Simulation summary

Crystal & Symmetry & System & Theory & Remark & Result & experiment \\
\hline
Ag$_{2}$VPO$_{6}$ & No. 12 & pressure: 2 GPa & r²SCAN & - & unit cell dimension a 12.17 Å; b lattice parameter 6.229 Å; c 6.275 Å; density 5.500 g/cm^3; mean nearest-neighbour distance 1.708 Å; shortest P–neighbor distance in the first coordination shell 1.525 Å & Ag2VPO6 (C2/m): a = 12.431, b = 6.298, c = 6.3 Å (single crystal, single-crystal X-ray diffraction, on the paper's own axes) \\
ordered Sn$_{0.5}$Si$_{0.5}$O$_{2}$ & No. 65 & - & r²SCAN & - & unit cell dimension a 6.254 Å; b lattice parameter 6.426 Å; c 2.950 Å; density 5.903 g/cm^3; mean nearest-neighbour distance 1.834 Å; shortest Si–neighbor distance in the first coordination shell 1.753 Å & - \\
K2Li2SeTe & P4mm & -1.2% uniaxial strain along [110] & r²SCAN & - & unit cell dimension a 4.639 Å; c 7.536 Å; density 3.058 g/cm^3; mean nearest-neighbour distance 2.943 Å; shortest Te–neighbor distance in the first coordination shell 2.810 Å; distance from tellurium to the furthest atom in its first coordination sphere 2.810 Å & - \\
Ca$_{2}$Pd$_{2}$Cd & No. 71 & - & r²SCAN & - & unit cell dimension a 4.471 Å; b lattice parameter 5.887 Å; c 8.596 Å; density 5.951 g/cm^3; mean nearest-neighbour distance 2.841 Å & a = 4.446, b = 5.902, c = 8.631 Å (Guinier powder X-ray diffraction, on the paper's own axes) \\
3R-InSe & - & - & r2SCAN+D3(BJ) & - & unit cell dimension a 4.023 Å; c 25.32 Å; density 5.441 g/cm^3; mean nearest-neighbour distance 2.645 Å; shortest Se–neighbor distance in the first coordination shell 2.644 Å; distance from selenium to the furthest atom in its first coordination sphere 2.645 Å & a = 4, c = 24.946 Å (γ-3R, single crystal), density = 5.59 g/cm³ (rhombohedral) \\
HfSn$_{4}$S$_{6}$Se$_{4}$ & No. 156 & biaxially strained by -1.5% in the (0001) plane & r2SCAN+D3(BJ) & - & unit cell dimension a 3.656 Å; c 30.56 Å; density 5.451 g/cm^3; mean nearest-neighbour distance 2.598 Å; shortest Se–neighbor distance in the first coordination shell 2.646 Å; distance from selenium to the furthest atom in its first coordination sphere 2.662 Å & - \\
MgYAgCu & No. 216 & - & r²SCAN & - & unit cell dimension a 6.805 Å; density 5.999 g/cm^3; mean nearest-neighbour distance 2.947 Å & - \\
LaSc2NO2 & P-3m1 & - & r²SCAN & - & unit cell dimension a 3.237 Å; c 8.533 Å; density 5.895 g/cm^3; mean nearest-neighbour distance 2.275 Å & - \\
rhombohedral BaTiO$_{3}$ & - & pressure: 4 GPa & PBEsol & - & unit cell dimension a 5.585 Å; c 6.849 Å; density 6.278 g/cm^3; mean nearest-neighbour distance 2.073 Å; shortest Ba–neighbor distance in the first coordination shell 2.751 Å; distance from barium to the furthest atom in its first coordination sphere 2.840 Å & BaTiO3 (P4mm) at ambient pressure: density = 6 g/cm³ (300 K); BaTiO3 (R3m) at ambient pressure: a = 5.655, c = 6.955 Å (diffraction) \\
Ca$_{2}$YZn$_{3}$ & No. 123 & - & r²SCAN & - & unit cell dimension a 3.609 Å; c 10.93 Å; density 4.259 g/cm^3; mean nearest-neighbour distance 3.108 Å & - \\
Sr$_{3}$As$_{2}$ & No. 164 & - & PBEsol & - & unit cell dimension a 5.206 Å; c 6.721 Å; density 4.343 g/cm^3; mean nearest-neighbour distance 3.130 Å; average distance d$_{avg}$ from As to the 8 nearest atoms 3.245 Å & - \\
HfNbSn & I4/mmm & - & r²SCAN & - & unit cell dimension a 4.052 Å; c 15.26 Å; density 10.34 g/cm^3; mean nearest-neighbour distance 2.890 Å & - \\
HfTe$_{2}$ & No. 186 & biaxially strained by +2% in the (0001) plane & r2SCAN+rVV10 & - & unit cell dimension a 4.051 Å; c 13.61 Å; density 7.449 g/cm^3; mean nearest-neighbour distance 2.897 Å; shortest Hf–neighbor distance in the first coordination shell 2.896 Å; distance from hafnium to the furthest atom in its first coordination sphere 2.901 Å & - \\
TiTaMnRu & No. 35 & - & r²SCAN & - & unit cell dimension a 4.328 Å; b lattice parameter 4.327 Å; c 6.122 Å; density 11.15 g/cm^3; mean nearest-neighbour distance 2.629 Å; average distance d$_{avg}$ from Ta to the 14 nearest atoms 2.831 Å & - \\
TiCrC$_{2}$ & No. 160 & - & r²SCAN & - & unit cell dimension a 2.916 Å; c 15.00 Å; density 5.586 g/cm^3; mean nearest-neighbour distance 2.051 Å & - \\
wurtzite-kesterite Ag$_{2}$ZnSiS$_{4}$ & - & biaxially strained by +1.5% in the (010) plane & r²SCAN & - & unit cell dimension a 6.523 Å; b lattice parameter 6.440 Å; c 10.31 Å; density 4.302 g/cm^3; mean nearest-neighbour distance 2.263 Å; shortest Ag–neighbor distance in the first coordination shell 2.521 Å & unstrained Ag2ZnSiS4 (monoclinic, Pc): density = 4.366 g/cm³ (calculated from X-ray cell) \\
Sn$_{3}$PtS$_{7}$Te & No. 160 & - & r²SCAN & - & unit cell dimension a 7.582 Å; c 17.68 Å; density 5.112 g/cm^3; mean nearest-neighbour distance 2.505 Å & - \\
SrSnBr$_{4}$ & No. 10 & - & r2SCAN+rVV10 & - & unit cell dimension a 6.201 Å; b lattice parameter 4.425 Å; c 7.695 Å; density 4.137 g/cm^3; mean nearest-neighbour distance 3.003 Å; average distance d$_{avg}$ from Sn to the 6 nearest atoms 2.999 Å & - \\
CaRu$_{2}$Ga$_{3}$ & No. 191 & - & r²SCAN & - & unit cell dimension a 5.509 Å; c 3.971 Å; density 7.180 g/cm^3; mean nearest-neighbour distance 2.650 Å & - \\
1T-HfSe$_{2}$ & - & pressure: 1 GPa & r2SCAN+D3(BJ) & - & unit cell dimension a 3.726 Å; c 6.076 Å; density 7.649 g/cm^3; mean nearest-neighbour distance 2.655 Å; shortest Se–neighbor distance in the first coordination shell 2.655 Å; distance from selenium to the furthest atom in its first coordination sphere 2.655 Å & HfSe2 (P-3m1) at ambient pressure: density = 7.46 g/cm³; HfSe2 (octahedral coordination, P-3m1) at ambient pressure: a = 3.748, c = 6.159 Å \\
ordered Hf$_{0.25}$Zr$_{0.75}$N & No. 47 & - & r²SCAN & - & unit cell dimension a 3.227 Å; b lattice parameter 4.569 Å; c 6.472 Å; density 8.844 g/cm^3; mean nearest-neighbour distance 2.265 Å & - \\
TlAsF$_{4}$ & No. 5 & - & r²SCAN & doubtful: two programs disagree under PBEsol & unit cell dimension a 7.918 Å; b lattice parameter 4.749 Å & - \\
Hf$_{2}$TiS$_{6}$ & No. 164 & biaxially strained by -2% in the (0001) plane & HSE06+D3 & - & unit cell dimension a 3.478 Å; c 17.99 Å; density 5.263 g/cm^3; mean nearest-neighbour distance 2.477 Å; shortest Ti–neighbor distance in the first coordination shell 2.428 Å; distance from titanium to the furthest atom in its first coordination sphere 2.428 Å & - \\
SrIn$_{2}$I$_{4}$ & No. 12 & biaxially strained by -1.6% in the (010) plane & r2SCAN+rVV10 & - & unit cell dimension a 15.00 Å; b lattice parameter 4.803 Å; c 10.19 Å; density 4.772 g/cm^3; mean nearest-neighbour distance 3.218 Å; shortest I–neighbor distance in the first coordination shell 3.211 Å & - \\
Rb$_{2}$NaIrO$_{6}$ & No. 225 & - & r²SCAN & - & unit cell dimension a 8.440 Å; density 5.327 g/cm^3; mean nearest-neighbour distance 2.133 Å & - \\
AuCaBi & F-43m & - & r²SCAN & - & unit cell dimension a 6.906 Å; density 8.993 g/cm^3; mean nearest-neighbour distance 2.991 Å; average distance d$_{avg}$ from Bi to the 4 nearest atoms 2.991 Å & a = 6.851 Å (diffraction) \\
AgAuS & No. 11 & biaxially strained by +1% in the (100) plane & r2SCAN+D3(BJ) & - & unit cell dimension a 4.067 Å; b lattice parameter 6.017 Å; c 5.805 Å; density 8.476 g/cm^3; mean nearest-neighbour distance 2.400 Å; shortest Ag–neighbor distance in the first coordination shell 2.520 Å & unstrained AgAuS (petrovskaite): density = 9.44 g/cm³ (X-ray density) \\
BiSc$_{2}$NaO$_{6}$ & R3, no. 146 & 4 GPa & HSE06 & - & unit cell dimension a 5.423 Å; c 14.50 Å; density 5.637 g/cm^3; mean nearest-neighbour distance 2.067 Å; shortest Sc–neighbor distance in the first coordination shell 2.018 Å; distance from scandium to the furthest atom in its first coordination sphere 2.223 Å & - \\
SrCu$_{2}$O$_{3}$ & No. 59 & -1% uniaxial strain parallel to [001] & PBEsol & - & unit cell dimension a 3.913 Å; b lattice parameter 11.44 Å; c 3.459 Å; density 5.636 g/cm^3; mean nearest-neighbour distance 2.005 Å; shortest Sr–neighbor distance in the first coordination shell 2.604 Å & - \\
CdCoOS & No. 129 & - & PBEsol & - & unit cell dimension a 3.728 Å; c 8.380 Å; density 6.257 g/cm^3; mean nearest-neighbour distance 2.183 Å & - \\
CaCu4P2 & R-3m & +1% biaxial strain in the (0001) plane & r²SCAN & - & unit cell dimension a 4.033 Å; c 22.22 Å; density 5.668 g/cm^3; mean nearest-neighbour distance 2.430 Å; shortest P–neighbor distance in the first coordination shell 2.330 Å; distance from phosphorus to the furthest atom in its first coordination sphere 2.351 Å & - \\
ordered In$_{0.25}$Ga$_{0.5}$Al$_{0.25}$Sb$_{0.5}$As$_{0.5}$ & No. 8 & -1% uniaxial strain parallel to [001] & HSE06 & - & unit cell dimension a 14.07 Å; b lattice parameter 4.276 Å; c 7.317 Å; density 5.165 g/cm^3; mean nearest-neighbour distance 2.530 Å; shortest Al–neighbor distance in the first coordination shell 2.479 Å & - \\